HSE06 run on hexagonal Na2SeS (P63mc) finished: average volume per atom = 24.0 Å³ per atom
PET-OMAD-S (machine-learned potential) run on monoclinic PdTeO4 (C2/c) finished: wavenumber of the lowest-lying optical phonon at the Brillouin zone centre (negative if imaginary) = 98.96 cm-1
PET-OMAD-S (machine-learned potential) run on rhombohedral In2Au3Sb5 (R3m) finished: isotropic shear modulus μ (Hill approximation) = 5.60 GPa, Young's modulus (Voigt–Reuss–Hill average) = 16.25 GPa, elastic stiffness coefficient c11 = 70.80 GPa, elastic stiffness coefficient c12 = 53.47 GPa, elastic stiffness coefficient c13 = 44.94 GPa, elastic stiffness coefficient c33 = 63.01 GPa
AFQMC run on hexagonal CdSe finished: cohesive energy Ec = 2.614 eV atom⁻¹ [measured: cohesive energy = 484 kJ/mol (heats of formation)]
LDA run on IrAgCu3 (Cm), +3.6% biaxial strain in the (001) plane finished: near-Fermi-level density of states (DOS, window half-width ≈ 0.2 eV) = 0.607 states/eV per atom
r2SCAN run on cubic Ba2IrZnO6 (Fm-3m), -1% biaxial strain in the (001) plane (remark: not the ground state) finished: magnetization M = 0.30 μ_B/atom
PET-OMat-S+D3(BJ) (machine-learned potential) run on triclinic Li6Br2ICl3 (P1) finished: incompressibility = 24 GPa
HSE06 run on Pd2InAl (P4/mmm) finished: elastic stiffness coefficient c33 = 185.4 GPa, elastic stiffness coefficient c44 = 61.81 GPa, isotropic Poisson ratio (VRH) = 0.343, speed of sound (longitudinal, polycrystalline) = 4.722 km/s, transverse acoustic velocity vT in polycrystalline form = 2.307 km/s, ΘD (elastic) = 307.1 K
MS0 run on monoclinic IrCuAl4 (C2/m) finished: near-Fermi-level density of states (DOS, window half-width ≈ 0.2 eV) = 0.286 states/eV per atom
r2SCAN run on hexagonal SrAl2P2 (P63/mmc) finished: E_f = -0.86 eV atom⁻¹
PBEsol run on monoclinic Rb2PdF2IBr (Pm) finished: transverse acoustic velocity vT in polycrystalline form = 1.090 km/s, ΘD (elastic) = 119.5 K
PBEsol run on CaPtGe (Imm2) (remark: without LO-TO splitting) finished: top zone-centre optical mode = 234 cm-1
r2SCAN run on cubic Hf3VN (Pm-3m) (remark: doubtful: a missing or small moment may come from starting with too little spin, or none) finished: near-Fermi-level density of states (DOS, window half-width ≈ 0.2 eV) = 0.693 states/eV per atom
r2SCAN run on rhombohedral Ag2PbSnCl6 (R3) finished: average volume per atom = 28.0 Å³ per atom
TPSSh run on triclinic RbGaGeBr5Cl (P1) (remark: doubtful: it includes the strain energy of another functional's geometry) finished: mixing energy relative to RbGaGeBr6 and RbGaGeCl6 in the P312 structure = 0.297 meV atom⁻¹
HSE06 run on trigonal Mg6IrAg2 (P-3m1) finished: average volume per atom = 18.5 Å³ per atom
r²SCAN+rVV10+SOC run on rhombohedral Mg2Cd2HgTe5 (R3m), at 1.5 GPa finished: theoretical VBM–CBM gap = 0.77 eV
r²SCAN+rVV10 run on hexagonal Y3AgZn3Si2 (P-62m) (remark: doubtful: it includes the strain energy of another functional's geometry) finished: E_f = -0.64 eV atom⁻¹
PET-OMAD-S (machine-learned potential) run on rhombohedral BeZn3Te4 (R3m) finished: average volume per atom = 26.5 Å³ per atom
rMGGAC run on Ga2Al3N5 (Imm2), at 20 GPa finished: theoretical VBM–CBM gap = 4.04 eV [measured: Ga2Al3N5 (alloy, P63mc): band gap = 5.0 eV (film, 10 K, band-edge photoluminescence peak)]
HSE06 run on monoclinic Ge3Sn (C2/m) finished: theoretical VBM–CBM gap = 0.00 eV
HSE06 run on Ag6TeS6 (R-3m) finished: near-Fermi-level density of states (DOS, window half-width ≈ 0.4 eV) = 0.183 states/eV per atom
optB88-vdW run on Bi3InSe6 (R3m) (remark: without LO-TO splitting) finished: top zone-centre optical mode = 179 cm-1
r2SCAN run on trigonal Mg2Cd4S3Se3 (P3m1), +2% biaxial strain in the (0001) plane finished: lattice parameter a = 4.292 Å, cell parameter along the c axis = 20.13 Å, ρ = 4.300 g/cc, mean nearest-neighbour (NN) spacing = 2.561 Å, d_min(S–first shell) = 2.457 Å, maximum first-shell S–neighbour separation r_max = 2.584 Å